Simulation summary

| crystal | symmetry | system | measured | theory | remark | result |
|---|---|---|---|---|---|---|
| BiPO4 | Cmcm | - | - | B1WC | - | calculated Eg^dir 5.418 eV |
| orthorhombic Mo₂CoP | Amm2 | using the Ta₂CoP cell parameters | - | HISS | - | DOS near EF (about ±0.2 eV) 0.222 states/eV per atom; average band velocity magnitude at EF 3.264 10⁵ m/s |
| tetragonal FeIr₂Al₃ | P4/mmm | - | - | DFT-HSE06 | - | calculated Eg 0.00 eV |
| tetragonal Al₄NAs₂Sb | I-4 | - | - | M05-2X | - | calculated Eg^dir 3.005 eV |
| rhombohedral CaBi₂O₄ | R-3m | - | - | vdW-DF3-opt2 | - | V/N 18.5 A^3/atom |
| tetragonal GeSi₃ | I-42d | under uniaxial strain of -1.5% in the [100] direction | Si0.75Ge0.25 (diamond-type random alloy, Fd-3m): highest zone-centre phonon 502 cm⁻¹ (film, 300 K, Raman scattering) | DFT-HSE06 | without LO-TO splitting | highest Γ-point phonon frequency 514 1/cm |
| tetragonal Mg₂CuAlSe₄ | I-42m | - | - | DFT-PBEsol | - | wavenumber of the lowest-lying optical phonon at the Brillouin zone centre (negative if imaginary) 61.99 1/cm; ε∞ (isotropic average) 6.315; long-wavelength refractive index n∞ averaged over polarisation directions 2.513 |
| trigonal GaAlNAs | P3m1 | P = 3 GPa | - | DFT-r2SCAN | - | V/N 16.1 A^3/atom |
| Re4S5Se3 | P3m1 | - | - | DFT (LDA) | - | calculated Eg 0.00 eV |
| Ge2SSe2Te | P3m1 | - | - | r2SCAN+rVV10 | without LO-TO splitting | highest Γ-point phonon frequency 349 1/cm |
| monoclinic SrPdO₃ | C2/m | (010) plane strained biaxially by +2%, remaining dimensions unchanged | - | DFT-r2SCAN | - | wavenumber of the lowest-lying optical phonon at the Brillouin zone centre (negative if imaginary) 30.63 1/cm; ε∞ (isotropic average) 5.453; long-wavelength refractive index n∞ averaged over polarisation directions 2.335 |
| tetragonal SrFeCoP₂ | I-4m2 | - | - | DFT-PBEsol | without LO-TO splitting | highest Γ-point phonon frequency 418 1/cm |
| orthorhombic AlAuOSe | Cmme | - | - | DFT-PBEsol | - | enthalpy of formation -0.98 eV/atom |
| tetragonal Ti₃Zn₂Al | P4/mmm | - | - | DFT-r2SCAN | - | enthalpy of formation -0.30 eV/atom |
| hexagonal TaPtSi | P6₃mc | - | - | DFT (LDA) | - | V/N 15.0 A^3/atom |
| AlBNP | Pmc21 | +3% biaxial strain in the (001) plane | - | DFT-HSE06 | - | calculated Eg^dir 1.367 eV |
| SrRu2As2 | I4/mmm | - | - | DFT-PBEsol | - | DOS near EF (about ±0.2 eV) 0.337 states/eV per atom; arithmetic mean of the Voigt and Reuss shear moduli 47.85 GPa; isotropic Young's modulus in the Voigt–Reuss–Hill (VRH) scheme 119.9 GPa; elastic stiffness c11 211.5 GPa; elastic stiffness c12 84.04 GPa; elastic stiffness c13 58.77 GPa |
| Y4Au3Li | P4/mmm | - | - | PET-MAD-S 1.6 (machine-learned potential) | - | V/N 23.6 A^3/atom |
| trigonal CsRbZn₂P₂ | P-3m1 | - | - | PET-OMat-S (machine-learned potential) | - | wavenumber of the lowest-lying optical phonon at the Brillouin zone centre (negative if imaginary) 39.12 1/cm |
| tetragonal LiHg₂GaTe₄ | I-42m | - | - | MACE-MPA-0 (machine-learned potential) | - | arithmetic mean of the Voigt and Reuss shear moduli 11.69 GPa; isotropic Young's modulus in the Voigt–Reuss–Hill (VRH) scheme 30.62 GPa; elastic stiffness c11 36.77 GPa; elastic stiffness c12 21.74 GPa; elastic stiffness c13 22.35 GPa; elastic stiffness c33 34.90 GPa |
| monoclinic NaRuO₃ | P2₁/m | - | - | DFT-HSE06 | doubtful: it includes the strain energy of another functional's geometry | enthalpy of formation -1.15 eV/atom |
| hexagonal WPt₅ | P-62m | - | - | HSE12s | - | V/N 15.0 A^3/atom |
| tetragonal BeZnSe₂ | I-42d | using the BeCdSe₂ cell parameters | - | DFT-PBEsol | - | calculated Eg 1.86 eV |
| trigonal GaAl₂PSb₂ | P3m1 | - | - | MS2 | doubtful: it includes the strain energy of another functional's geometry | enthalpy of formation -0.22 eV/atom |
| RbAg2AuS2 | C2/m | +1.6% biaxial strain in the (010) plane | - | DFT-r2SCAN | - | unit cell dimension a 10.54 Å; lattice parameter b 5.732 Å; c lattice constant 5.770 Å; density ρ 5.358 g/cm³; average nearest-neighbor distance ⟨dNN⟩ 2.563 Å; shortest Rb–neighbor distance in the first coordination shell 3.569 Å |
| monoclinic Rb₅AgC₂O₆F₂ | Pm | - | - | DFT-PBEsol | - | enthalpy of formation -1.77 eV/atom |
| Fr4K2I5Br | C2/m | - | - | HSEsol | - | calculated Eg 4.38 eV |
| Zr2Sn | I4/mcm | - | - | r2SCAN+SOC | - | DOS near EF (about ±0.2 eV) 0.411 states/eV per atom |
| monoclinic ZrSnSSe₃ | Cm | - | - | PET-MAD-S 1.6+D3(BJ) (machine-learned potential) | - | highest phonon frequency at q = 0 for the cell used in the calculation 301.1 1/cm |
| Ba3SrHf2S8 | C2 | - | - | HISS | doubtful | average electron effective mass 2.41 m₀ |
| tetragonal VNbRh₆ | P4/mmm | - | - | HSEsol | - | calculated Eg 0.00 eV |
| orthorhombic Ag₂CdGeS₂Te₂ | Fmm2 | - | - | DFT (LDA) | without LO-TO splitting | highest Γ-point phonon frequency 315 1/cm |